Computed values

Task: estimate the r²SCAN+U result for SrCu3Mn4O12 (Im-3).
Answer: ρ 6.01 g/cc and signed distance to the hull of all other phases (positive above) 12 meV atom⁻¹

Q: What does strained cells' levels (r²SCAN, without spin-orbit coupling) give for Na2CdSnS4 (I-4, #82)?
A: The CBM deformation potential E_def is 1.5 eV.

Q: What does r2SCAN give for FeN (F-43m, #216)?
A: The average volume per atom is 10.9 A^3/atom.
Experimentally, it has a volume of 9.99 Å³/atom (diffraction).

Task: estimate the r2SCAN result for SrCoRuO5 (P21/c).
Answer: magnetization M 0.00 μ_B/atom

Task: estimate the r²SCAN+rVV10 result for InGaTe (P3m1, #156).
Answer: formation energy -0.18 eV/atom

Q: What does r²SCAN+rVV10 give for Cs2Bi2ZnS5 (Pnma)?
A: The magnetization M is 0.00 μ_B/atom.

Q: What does r²SCAN+rVV10 give for a (101) slab of Sn2Te3 (Pnma, #62) (remark: perhaps lowered by a distortion)?
A: The γ_surf is 0.31 J m⁻².

Task: estimate the r²SCAN+rVV10 result for pyrochlore La2Hf2O7 (Fd-3m).
Answer: ρ 8.00 g/cc, signed distance to the hull of all other phases (positive above) -72 meV atom⁻¹ and cohesive energy 7.70 eV/atom
Measurements on La2Hf2O7 (Fd-3m) find a density of 7.84 g/cm³ (pyrochlore).

Q: What does r²SCAN+rVV10 give for BiGeTe3 (R3m, #160)?
A: The average volume per atom is 30.8 A^3/atom.

Q: What does r2SCAN give for Hf2(CN2)N2 (P-3m1)?
A: The r2SCAN Boltzmann-transport lattice thermal conductivity κl along the best-conducting direction at 300 K is 3.84 W/(m·K) and the r2SCAN isotope effect P = (κ_pure − κ_nat)/κ_nat on the lattice thermal conductivity at 300 K is 0.23 %.

Q: What does r2SCAN give for Y2PdGe (Amm2, #38) (spin-orbit: if heavy)?
A: The r2SCAN resistivity of a square wire of width 8 nm at 300 K, including any spin-orbit correction is 32.9 uOhm cm.

Task: estimate the r²SCAN+U result for BaCuInF7 (P2_1/c, #14).
Answer: average volume per atom 14.2 A^3/atom